| Formula | Space group | Case | Method | Remark | Result | experimental value |
|---|---|---|---|---|---|---|
| SrFeO2 | Cmcm, No. 63 | - | r²SCAN+rVV10 | - | largest spin moment on one atom 3.471 μB | SrFeO2 (P4/mmm): ordered moment = 3.6 μB (for Fe, 10 K, neutron powder diffraction) |
| CrP | P63/mmc, No. 194 | - | r²SCAN-L | - | calculated band gap 0.00 eV | - |
| BiInAsP | R3m, No. 160 | periodic 4/4 multilayer | GGA-PBEsol | - | volume 23.4 Å³ per atom | - |
| ordered NbAl0.5Ga0.5 | P2/c, No. 13 | periodic 2/2 multilayer | r²SCAN | - | density of states within about 0.4 eV of the Fermi level 0.337 states/eV per atom | - |
| ordered SnS1.25Se0.5Te0.25 | P3m1, No. 156 | - | rev-vdW-DF2 | - | density of states within about 0.4 eV of the Fermi level 0.189 states/eV per atom | - |
| Rh6IrPt | P4/nmm, No. 129 | periodic 2/2 multilayer | PET-MAD-S 1.6 (machine-learned potential) | - | formation energy -0.04 eV per atom | - |
| ordered PdAl0.5Ga0.5 | P4/mmm, No. 123 | periodic 3/3 multilayer | r²SCAN | - | bulk modulus 162 GPa | - |
| CrAs2 | P63/mmc, No. 194 | - | AM05 | - | reflectance at 589 nm 50.27 %; refractive index at 589 nm 4.864; extinction coefficient at 589 nm 2.176; refractive index at 193 nm 1.029; extinction coefficient at 193 nm 2.420 | - |
| LaZrCo2Si2 | P-3m1, No. 164 | - | MACE-MPA-0 (machine-learned potential) | - | formation energy -0.69 eV per atom | - |
| Y3PSb2 | I4/mmm | - | PET-OMAD-S (machine-learned potential) | - | volume 26.4 Å³ per atom | - |
| LaVN2 | P4/mmm, No. 123 | - | LDA | doubtful: it includes the strain energy of another functional's geometry | formation energy -1.44 eV per atom | - |
| defect chalcopyrite HgGa2S4 | - | - | LAK | doubtful: it includes the strain energy of another functional's geometry | formation energy -0.69 eV per atom | - |